[LDA] TaMoS4 (C2/m), sheet, 1 layer: mean density of states in a window of roughly ±0.2 eV centred on E_F = 0.463 states/eV per atom
[PBE+D3(BJ)] Pt3TeSe5 (P3m1), phosphorus replacing selenium (site 3 of 5), sublattice concentration 1/20: mean density of states in a window of roughly ±0.4 eV centred on E_F = 0.293 states/eV per atom
[r²SCAN] Ga3P2As (P3m1), (11-20) surface, 5.8 Å film: IP = 5.5 eV
[rev-vdW-DF2] GeSi2C2Sn (Imm2) (remark: doubtful: it includes the strain energy of another functional's geometry): formation energy from the elements = 0.3 eV atom⁻¹
[GGA-PBEsol] Pb3GeSn2 (Imm2): mean density of states in a window of roughly ±0.2 eV centred on E_F = 0.194 states/eV per atom
[LDA] TaNbAsP (Imm2): mean density of states in a window of roughly ±0.4 eV centred on E_F = 0.232 states/eV per atom
[GGA-PBEsol] TaRu (R-3m): average volume per atom = 16 Å³/atom [experimental value: TaRu (P4/mmm): volume 15.96 Å³/atom (diffraction)]
[HSE06@PBE] beta-TaNO (P21/c), (010) surface, 5.1 Å film: computed band gap = 1.8 eV [experimental value: bulk TaNO (P21/c): band gap 2.4 eV]